dyscrasite (Ag₃Sb) [No. 25] was studied in r2SCAN meta-GGA, where its DOS near EF (about ±0.4 eV) equals 0.290 states/eV per atom.
Within SevenNet-0+D3(BJ) (machine-learned potential), Cs2InAlBr4Cl2 [I4/mmm] is found to have a highest zone-center phonon frequency of the computed cell of 390.9 cm-1.
A Sb_Se center (site 3 of 4) in ordered In₀.₂₅Ga₀.₇₅Se [No. 156] (doped with 6.25% antimony and biaxially strained by -1% in the (0001) plane) was studied in HSE06 hybrid DFT (remark: doubtful), where its net spin magnetization integrated over the cell equals 0.000 Bohr magnetons and its largest atomic spin magnetic moment equals 0.000 Bohr magnetons.
Within DFT (PBE), the (1 1 0) surface plane of fcc Co (t_film = 3.7 Å) is found to have a DOS near EF (about ±0.2 eV) of 1.465 states/eV per atom, a spin polarisation near the Fermi level of -79.93 % and a largest atomic spin magnetic moment of 1.909 Bohr magnetons.
Within DFT (PBE), a neutral V_Bi center in Sr₄Au₄AsPBi₂ [No. 44] (relative to the pure elements, supercell of 24 atoms) (remark: doubtful: it includes the strain energy of another functional's geometry) is found to have an energy of formation of 0.3 eV.
A two-dimensional structure of GeO [No. 129] (2-layer) was studied in r²SCAN+rVV10, where its ⟨dNN⟩ equals 2.056 Å, its thickness excluding van der Waals radii equals 6.451 Å and its average spacing between adjacent layers equals 4.355 Å.
Within r2SCAN meta-GGA, a neutral V_Ge center in Si₄C₃Ge [No. 38] (relative to the pure elements, supercell of 32 atoms) is found to have an energy of formation of -0.8 eV.
The (112̄0) surface plane of NiCo₂Ge₂ [No. 156] (t_film = 7.7 Å) was studied in PW91, where its DOS near EF (about ±0.2 eV) equals 1.065 states/eV per atom.
Within r2SCAN meta-GGA, MgCd₄HgS₆ [No. 8] is found to have a cell volume per atom of 25 Å³ per atom.
The (112̄0) surface plane of ordered CdS₀.₅Se₀.₅ [No. 156] (t_film = 6.3 Å) was studied in HSE06@PBE, where its computed energy gap equals 2.7 eV.
Within revPBE, a sheet of Sn2Ge2S5Se3 is found to have a computed energy gap of 0.4 eV.
A film with its surfaces parallel to the (110) planes of IrAl (approximately 11 Å thick, with Ga on the outermost Al sites) was studied in DFT (PBEsol), where its DOS near EF (about ±0.2 eV) equals 0.323 states/eV per atom.
ZrO2 [P42/nmc] was studied in DFT (PBEsol) (remark: doubtful: it includes the strain energy of another functional's geometry), where its formation enthalpy equals -3.5 eV atom⁻¹. When ZrO2 (phase not stated) is measured, the formation enthalpy is -1090 kJ/mol, or -3.78 eV/atom (298 K).
The (1 0 0) surface plane of Sc₂Ni₂Sn [No. 127] (t_film = 10.7 Å) was studied in r2SCAN meta-GGA (remark: doubtful: it includes the strain energy of another functional's geometry), where its γ_surf equals 1.5 J m-2.
Within PBEsol+D3(BJ), the (11-20) surface of ZnSiN2 [P3m1] (6.1 Å film) (remark: doubtful: it includes the strain energy of another functional's geometry) is found to have a γ_surf of 1.8 J m-2.
Within DFT (PBE), the (010) surface of Ga2Al2P3As [Cm] (9.8 Å film) is found to have an IP of 5.5 eV.
A sheet of ZrHf2S6 was studied in DFT (PBEsol), where its computed energy gap equals 1.1 eV.
Within DFT (PBE), the (0001) surface plane of hexagonal Na₃Sb [No. 194] (t_film = 14.2 Å) is found to have a conduction band minimum below the vacuum level of 2.3 eV. As measured, Na3Sb (hexagonal, P63/mmc) has an electron affinity of 2.5 eV (n-type).
Within rev-vdW-DF2, HfSn2S5Se [Cm] (remark: doubtful: it includes the strain energy of another functional's geometry) is found to have a formation enthalpy of -0.8 eV atom⁻¹.
minrecordite (CaZnC₂O₆) was studied in r2SCAN meta-GGA, where its highest zone-center phonon frequency of the computed cell equals 1426 cm-1 and its ΔH_mix relative to CaCO₃ (R3̄c) and ZnCO₃ (R3̄c) equals 0.544 meV/atom.
Within DFT (PBE), YTaO₄ [No. 4] is found to have a lattice constant a of 5.198 Å, a b-axis lattice constant of 5.223 Å and a c of 5.426 Å.
Within DFT (PBEsol), the (1 0 0) surface plane of AgAl₄ [No. 12] (t_film = 8.2 Å) is found to have a ⟨dNN⟩ of 2.734 Å, an extent of the slab's atomic coordinates along the surface normal of 7.080 Å and a minimum interatomic distance of 2.723 Å.
Within RPBE, the (0 0 1) surface plane of orthorhombic PtSi [No. 62] (t_film = 14.9 Å) is found to have a computed energy gap of 0.0 eV. In experiments on bulk PtSi (B31, Pnma), the band gap is 0 eV (a metal, no gap).
A sheet of HfTiS4 [C2/c] (1 layer) was studied in PBE+D3(BJ), where its computed smallest valence-to-conduction band gap at the same k-point equals 0.485 eV.
Within SevenNet-0 (machine-learned potential), a neutral V_Ge center (site 2 of 3) in ordered Ge₀.₂₅Si₀.₇₅ [No. 146] (Si-rich limit, 24-atom supercell) is found to have an energy of formation of 2.2 eV.
The (11-20) surface of ZrTiVN3 [P3m1] (6.1 Å film) was studied in DFT (PBE), where its computed energy gap equals 0.0 eV.
Within MACE-MPA-0 (machine-learned potential), a neutral P vacancy (next to 3 Al and 1 In) in In2AlP3 [P3m1] (24-atom cell, from the pure elements) is found to have an energy of formation of 2.9 eV.
Within DFT (PBEsol), the (0 0 1) surface plane of Hf₂NbN₃ [No. 71] (t_film = 19.0 Å) is found to have a ⟨dNN⟩ of 2.196 Å, an extent of the slab's atomic coordinates along the surface normal of 17.31 Å and a minimum interatomic distance of 2.142 Å.
Within DFT (PBEsol), the (101̄0) surface plane of ZnO (t_film = 8.5 Å) is found to have an IP of 5.8 eV. In the lab, it shows an ionisation energy of 8 eV ((10-10) face).
The (0 1 0) surface plane of wurtzite-derived MgGeN₂ (t_film = 16.6 Å) was studied in DFT (PBEsol), where its conduction band minimum below the vacuum level equals 3.3 eV.
Within DFT (PBE), a film with its surfaces parallel to the (110) planes of CsI (approximately 10 Å thick, with K on the outermost Cs sites) is found to have an IP of 5.2 eV.
cubic Laves phase HfFe₂ was studied in DFT (PBE), where its lattice constant a equals 6.994 Å. In the lab, it shows a = 7.028 Å (C15, 298 K).